Calculated properties

crystal	symmetry	case	theory	remark	result	measured
Cd4HgSTe4	R3m	+1.6% biaxial strain in the (0001) plane	r²SCANh	-	calculated minimum vertical band gap 0.805 eV	-
Co2GaTa	I4/mmm	-	PBEsol+SOC	-	net spin moment 0.48 μB/atom	-
Al2GaN3	Imm2	-	HSE06	-	atomic volume 10.7 Å³/atom	-
CuMg4Pd	I422	-	PBEsol	-	heat of formation -0.31 eV/atom	-
IrRu3	Pmm2	-	LDA	doubtful	Fermi-surface average of v_F 5.699 10⁵ m/s	-
Ba2In3Mg	Cm	at 2 GPa	HSE12s+SOC	-	D(E) averaged from about 0.2 eV below to about 0.2 eV above E_F 0.444 states/eV per atom	-
L12 Pt3Pb	Pm-3m	-	rVV10	without LO-TO splitting	top zone-centre optical mode 140 cm^-1	-
Br2CoF2Ni	Pm	-	HISS	-	calculated band gap E_g 4.25 eV	-
NaO9Rb2Ta3	P-3m1	on the lattice of K2NaTa3O9	r²SCAN	without LO-TO splitting	top zone-centre optical mode 928 cm^-1	-
AuGeSc	P6_3mc	+1% uniaxial strain along [11-20], other dimensions held	PBEsol	-	D(E) averaged from about 0.2 eV below to about 0.2 eV above E_F 0.307 states/eV per atom; strain energy per atom 1.129 meV/atom; uniaxial stress (+ tensile, − compressive) 1.968 GPa	-
NSc2	R-3m	-	optB88-vdW	-	in-plane ρ_0 × λ (⊥ c) 9.802 10⁻¹⁶ Ω m²; ρλ along the c-axis 41.97 10⁻¹⁶ Ω m²	-
Ti2Nb2C3	I4/mmm	-	MS-B86bl	doubtful: it includes the strain energy of another functional's geometry	heat of formation -0.69 eV/atom	-
AlBaFGe	P4/nmm	-	r²SCAN	-	frequency of the lowest Γ-point optical mode (negative values denote imaginary frequencies) 74.43 cm^-1	-
MgO2Sr	P4/nmm	-	LDA	-	calculated minimum vertical band gap 3.358 eV	-
AgNi2Ru3	P3m1	-	HSE06	doubtful	atomic volume 13.5 Å³/atom	-
AuAl	P213	on the lattice of PdAl	LDA	-	calculated band gap E_g 0.00 eV	unstrained AuAl (monoclinic B31, P21/m): band gap 0 eV (metallic, no gap)
GaInP2	P3m1	-1.5% uniaxial strain along [1-100]	GFN1-xTB (tight binding)	-	strain energy per atom 1.541 meV/atom; uniaxial stress (+ tensile, − compressive) -1.356 GPa	-
HfNbP2	R3m	-	PBEsol	-	bulk modulus B 170 GPa	-
S4Se3Zn7	R3m	-	PBEsol	-	elastic constant C13 42.48 GPa; elastic constant C33 135.7 GPa; elastic constant C44 26.63 GPa; polycrystalline Poisson's ratio ν (Hill average) 0.309; aggregate compressional wave velocity V_P 4.899 km/s; shear sound speed (polycrystalline) 2.576 km/s	-
anti-CdCl2-type CY2	-	+0.8% biaxial strain in the (0001) plane	r²SCAN	-	cell length a 3.647 Å; c 18.33 Å; density ρ 4.478 g/cm3; mean nearest-neighbour (NN) spacing 2.497 Å; d_min(C–first shell) 2.497 Å; longest C bond length in the first coordination shell 2.497 Å	unstrained CY2 (anti-CdCl2 type, R-3m): a = 3.617, c = 17.96 Å
AuSn2Sb	R-3m	+2% biaxial strain in the (0001) plane	SCAN+rVV10	-	D(E) averaged from about 0.2 eV below to about 0.2 eV above E_F 0.465 states/eV per atom; Fermi-surface average of v_F 9.298 10⁵ m/s; strain energy per atom 4.095 meV/atom; mean in-plane stress σ_∥ (positive = tensile) 1.264 GPa	-
C2N4NbZr5	P-6m2	-	PBEsol	-	frequency of the lowest Γ-point optical mode (negative values denote imaginary frequencies) 76.55 cm^-1; ρ_ab (phonon-limited, 300 K) 27.48 micro-ohm cm; phonon contribution to the c-axis resistivity at 300 K 23.14 micro-ohm cm; λ_e-ph 0.286; electronic mean free path ℓ at 300 K 9.484 nm	-
delafossite AgInO2	-	-2% uniaxial strain along [11-20]	HSE06	without LO-TO splitting	top zone-centre optical mode 620 cm^-1	unstrained AgInO2 (3-layer polytype, R-3m): highest zone-centre phonon 614 cm⁻¹ (powder, Raman)
GePbSi8	R3m	-	PBEsol	-	atomic volume 21.8 Å³/atom	-
Cd2Te3Zn	P3m1	-	r²SCAN	-	atomic volume 33.0 Å³/atom	-
AlB2InP3Sb	Pmm2	-	r²SCAN+SOC	-	atomic volume 18.6 Å³/atom	-
Ag2CuIn	Pmm2	-	SCAN+rVV10	doubtful: it relaxed to a cell whose proportions differ from the given one's by over 8%	D(E) averaged from about 0.2 eV below to about 0.2 eV above E_F 0.259 states/eV per atom; Fermi-surface average of v_F 11.93 10⁵ m/s	-
CuTiZr2	P4/mmm	-	SevenNet-0 (machine-learned potential)	doubtful: it relaxed to a cell whose proportions differ from the given one's by over 8%; without LO-TO splitting	top zone-centre optical mode 151 cm^-1	-
AlZn3	R-3m	-3% biaxial strain in the (0001) plane	LDA	-	D(E) averaged from about 0.2 eV below to about 0.2 eV above E_F 0.290 states/eV per atom; Fermi-surface average of v_F 13.96 10⁵ m/s	-
Y3Al2InN6	C2/m	-	r²SCAN0	-	calculated minimum vertical band gap 3.580 eV	-
Pd5Si4Ti	P4/mmm	on the lattice of TiRu5Si4	PBEsol+SOC	-	calculated band gap E_g 0.00 eV	-
Ge2Sn3	R3m	+3% biaxial strain in the (0001) plane	PBEsol	-	calculated band gap E_g 0.00 eV	-